Within PET-OMAD-S (machine-learned potential), 2H-copper indium oxide (uniaxially strained by +3% along [0001], zero transverse strain) is found to have a lowest zone-centre optic mode frequency (negative when imaginary) of 39.84 cm⁻¹.
Cu$_{2}$InAl$_{3}$ (space group Fmm2) (sheared by +1.5% between the [001] and [010] axes) was studied in GGA-PBEsol, where its DOS within ~0.2 eV of E$_{F}$ equals 0.348 states/eV per atom, its E$_{strain}$ equals 0.598 meV per atom and its shear stress equals 0.769 GPa.
AgAlO$_{2}$ (silver aluminum oxide) (space group P3m1) was studied in GGA-PBEsol, where its volume equals 12 A^3/atom. As measured, AgAlO2 (P63/mmc) has a volume of 11.09 Å³/atom (diffraction).
Ca$_{3}$RhCrO$_{6}$ (space group R$\bar{3}$c) was studied in r²SCAN, where its total magnetic moment per atom equals 0.0 Bohr magnetons per atom.
Within PET-OMAD-S (machine-learned potential), BaYAs (space group I4/mmm) ((110) plane strained biaxially by +2%) is found to have a volume of 28 A^3/atom.
A 2D form of Ge$_{2}$SSe (constrained to the Sn$_{2}$SSe lattice) was studied in GGA-PBEsol, where its ionization potential (IP) equals 5.3 eV.
Within PBE+D3(BJ), CuIn (space group P3m1) is found to have a volume of 18 A^3/atom.
InGa$_{3}$P$_{4}$ (space group P$\bar{4}$m2) was studied in GGA-PBEsol, where its volume equals 21 A^3/atom.
Pb$_{2}$HfTiO$_{6}$ (space group P4/mmm) (at 8 gigapascals) was studied in WC, where its volume equals 13 A^3/atom.
CoCu (space group P$\bar{6}$m2) (under uniaxial strain of +1% in the [11$\bar{2}$0] direction) was studied in DFT-LDA, where its DOS within ~0.2 eV of E$_{F}$ equals 1.037 states/eV per atom, its mean magnitude of the group velocity on the Fermi surface equals 3.137 10⁵ m/s, its DOS spin polarization near E$_{F}$ equals -68.00 %, its max. atomic spin moment m$_{s}$ equals 1.550 μ_B, its E$_{strain}$ equals 0.803 meV per atom and its uniaxial tensile stress (negative in compression) equals 2.083 GPa.
Within GGA-PBE, Cd2InVAs4 (space group I-4) is found to have a volume of 27 A^3/atom.
PbMg$_{2}$Se$_{3}$ (space group P$\bar{3}$m1) was studied in GGA-PBEsol, where its average electron effective mass equals 0.26 m_0.
Within MACE-MPA-0 (machine-learned potential), KYAlTaO$_{6}$ (space group P4mm) is found to have a formation energy per atom of -3.0 eV atom⁻¹.
CuRhAl$_{2}$ (space group P4/mmm) (at 12 gigapascals) was studied in GGA-PBEsol, where its volume equals 12 A^3/atom.
Within PBE+U, YCrSi$_{2}$O$_{7}$ (space group Cmme) is found to have a total magnetic moment per atom of 0.3 Bohr magnetons per atom.
Within GGA-PBEsol, hcp copper ((0001) plane strained biaxially by +1.6%) (remark: doubtful) is found to have an average in-plane normal stress (+ tensile, − compressive) of 4.706 GPa.
Within GGA-PBE, PtFeCo3Ni3 (space group P4mm) (-0.5% biaxial strain in the (001) plane) is found to have a DOS within ~0.2 eV of E$_{F}$ of 1.143 states/eV per atom, a DOS spin polarization near E$_{F}$ of -65.70 %, a max. atomic spin moment m$_{s}$ of 2.726 μ_B, an E$_{strain}$ of 0.602 meV per atom and an average in-plane normal stress (+ tensile, − compressive) of -1.318 GPa.
WCo$_{2}$Al (space group Fm$\bar{3}$m) was studied in GGA-PBEsol, where its total magnetic moment per atom equals 0.5 Bohr magnetons per atom.
hexagonal WC (space group P-6m2) (+2.4% shear strain between [1-100] and [11-20]) was studied in SCAN, where its theoretical E$_{g}$ equals 0.0 eV. In experiments on unstrained WC (P-6m2), the band gap is 0 eV (a metal, no gap).
GeSSe (space group P3m1) (biaxially strained by -2.4% in the (0001) plane, cell otherwise fixed) was studied in SevenNet-l3i5+D3(BJ) (machine-learned potential) (remark: without LO-TO splitting), where its maximum zone-center phonon frequency (no LO-TO splitting) equals 340 cm⁻¹.
Within SevenNet-l3i5 (machine-learned potential), Sr$_{2}$HfZrN$_{4}$ (space group C2/m) is found to have a volume of 15 A^3/atom.
Within DFT-LDA, Y$_{3}$GaP$_{4}$ (space group Pm$\bar{3}$m) (remark: doubtful) is found to have a DOS within ~0.2 eV of E$_{F}$ of 0.313 states/eV per atom.
AlBP$_{2}$ (space group P$\bar{6}$m2) (constrained to the AlBAs$_{2}$ lattice) was studied in DFT-LDA, where its theoretical E$_{g}$ equals 0.0 eV.
WFeCu2Sb2 (space group P4mm) (+4.5% uniaxial strain along [110], other dimensions held) was studied in GGA-PBEsol, where its total magnetic moment per atom equals 0.0 Bohr magnetons per atom.